Simulation summary

With PBE0@PBE, we obtain for Ga2TeSe [R3m, no. 160] (remark: doubtful: the step to a band edge, which was taken from another method's bands, may not hold here) a calculated smallest direct gap of 1.105 eV. Measurements on GaTe0.5Se0.5 (alloy, monoclinic, C2/m) find a band gap of 1.8 eV (nanostructure, photoluminescence). With PBE, we obtain for vacancy-ordered double perovskite Cs2PbCl6 [Fm-3m] (+1.5% uniaxial strain along [111]) a calculated smallest direct gap of 1.414 eV. Calculations on InGaSe2 [P6_3mc, no. 186] (-1.5% biaxial strain in the (0001) plane) with HSE06@PBE yield a calculated smallest direct gap of 1.429 eV. Calculations on ScB2N3 [Amm2] with LDA yield a calculated smallest direct gap of 0.539 eV.